{"compound": "CsMnF4", "space_group": "P4/n", "method": "r2SCAN+rVV10", "volume [Å³ per atom]": 16.3, "experiment": "volume = 17.45 Å³/atom (293 K, diffraction)"}
{"compound": "LaMg3N3", "space_group": "P-31m", "method": "DFT-HSE06", "calculated band gap [eV]": 2.64}
{"compound": "Ca2MgFeSn2", "space_group": "P4/nmm", "system": "transition: Néel", "method": "PBE linear response, Monte Carlo", "Néel temperature by linear response [K]": 143}
{"compound": "RbBe2F5", "space_group": "P321", "method": "r2SCAN0", "formation energy [eV per atom]": -3.52}
{"compound": "CaAlGeH", "space_group": "P3m1", "method": "QSGW with the vertex", "band gap by QSGW with the vertex [eV]": 1.32, "least direct gap by QSGW with the vertex [eV]": 1.97}
{"compound": "K2PdClF3", "space_group": "P1", "method": "DFT-HSE06", "calculated band gap [eV]": 3.78}
{"compound": "Zr10Pb3Bi5", "space_group": "P-62m", "method": "DFT-r2SCAN", "calculated band gap [eV]": 0.00}
{"compound": "CaLaH5", "space_group": "R3m", "method": "r2SCANh", "formation energy [eV per atom]": -0.68}
{"compound": "YNi2Zn2", "space_group": "I4/mmm", "method": "DFT-r2SCAN", "net magnetic moment [μB per atom]": 0.00}
{"compound": "MnCoPtAl", "space_group": "R-3m", "method": "DFT-r2SCAN", "density [g/cm³]": 10.58, "energy above competing phases [meV/atom]": 38, "cohesive energy [eV/atom]": 4.98, "states at Fermi level [per eV per atom]": 0.22}
{"compound": "Zr3Ni8Ga5", "space_group": "Pm-3m", "method": "DFT-PBE", "density [g/cm³]": 8.14, "energy above competing phases [meV/atom]": 46, "cohesive energy [eV/atom]": 4.84, "states at Fermi level [per eV per atom]": 0.66}
{"compound": "Li4Ga", "space_group": "I4/m", "method": "DFT-PBE", "formation energy [eV per atom]": -0.19}
{"compound": "LiMn2AsTe", "space_group": "P4/nmm", "method": "r2SCAN+rVV10", "density [g/cm³]": 4.79, "cohesive energy [eV/atom]": 3.46}
{"compound": "BaCuF4", "space_group": "I4/mcm", "method": "r2SCAN+rVV10", "largest atomic moment [μB]": 0.76, "magnetisation [T]": 0.00, "lead of parallel spins over the best other order [meV per magnetic atom]": -1}
{"compound": "LiNi2O4", "space_group": "Imma", "method": "r2SCAN+U", "density [g/cm³]": 4.86, "energy above competing phases [meV/atom]": 121, "states at Fermi level [per eV per atom]": 0.30}
{"compound": "K3Mg2F7", "space_group": "I4/mmm", "method": "G0W0@r2SCAN", "least direct gap by G0W0 from r2SCAN [eV]": 11.67, "excess of the least direct gap over the band gap by G0W0 from r2SCAN [eV]": 0.20}